DFT results

Formula, Symmetry, System, Theory, Result, lab value
TeO3, "Pnma, #62", -, DFT (r2SCAN), mean atomic volume 12 A^3/atom, TeO3 (R-3c): volume = 11.27 Å³/atom (diffraction)
Hf8N, Pnnm, (010) surface, DFT (r2SCAN), electron work function 3.6 eV, -
Ni3CaBaGe2, "Pmma, #51", -, DFT (r2SCAN), theoretical density 5.91 g/cm3; formation energy ΔEcp relative to the most competing phases 45 meV per atom; cohesive energy Ec 4.13 eV atom⁻¹; N(EF) 0.54 per eV per atom, -
CuPt5, "I4/mmm, #139", (116) slab, DFT (PBEsol), surface energy 1.8 J/m2, -